GLLB-SC gives RbO<sub>3</sub>Cl (R3m, No. 160) (keeping the CsO<sub>3</sub>Cl lattice) a computed smallest direct gap of 8.403 eV.

DD-PBE0+SOC predicts that Sc<sub>2</sub>In<sub>2</sub>GaN<sub>5</sub> (R-3m, No. 166) has a computed smallest direct gap of 2.558 eV.

PBEsol0 gives wurtzite CdS a computed smallest direct gap of 2.473 eV. When it is measured, the band gap is 2.4 eV (bulk).

HSE gives CsBaP (P4/nmm, No. 129) a computed smallest direct gap of 1.579 eV.

GGA-PBEsol gives Ag<sub>2</sub>HgCl<sub>2</sub>Br<sub>2</sub> (C2, No. 5) a computed smallest direct gap of 1.117 eV.

HSE gives LaAgCdSb2 (P3m1) (at 3 GPa) a computed smallest direct gap of 1.099 eV.

HSE predicts that CdPb<sub>2</sub>S<sub>3</sub> (Immm, No. 71) (+1.6% (001) biaxial strain) has a computed smallest direct gap of 1.751 eV.

PBEsol0 gives Ga3AlNP3 (Pmm2) a computed smallest direct gap of 2.152 eV.

DD-PBE0 gives RbTlS<sub>5</sub> (Cm, No. 8) a computed smallest direct gap of 3.158 eV.

HSE gives BaSrNBr (R3m, No. 160) a computed smallest direct gap of 2.800 eV.

r²SCAN predicts that Cu<sub>2</sub>AlBSe<sub>4</sub> (I-4, No. 82) has a computed smallest direct gap of 1.829 eV.

HSE predicts that AgNbO3 (P4mm) has a computed smallest direct gap of 3.201 eV and a median energy of the optical transitions of 7.942 eV. Measurements on AgNbO3 (Pbcm) find an optical gap of 2.8 eV (roughly, at an unstated temperature, by optical absorption, on a polycrystal).

GGA-PBEsol predicts that Mg2Zn2S3Te (R3m) (-0.75% biaxial strain in the (0001) plane) has a computed smallest direct gap of 0.166 eV.

HSEsol predicts that PdP<sub>2</sub> (C2/c, No. 15) has a computed smallest direct gap of 1.344 eV.

GGA-PBEsol predicts that Pb<sub>4</sub>SSe<sub>2</sub>Te (R3m, No. 160) (P = 3 GPa) (remark: doubtful: the gap is so narrow that the bands may be crossed or inverted) has a computed smallest direct gap of 0.134 eV.

HSE gives Cd<sub>4</sub>Hg<sub>2</sub>SSe<sub>5</sub> (P3m1, No. 156) a computed smallest direct gap of 0.796 eV.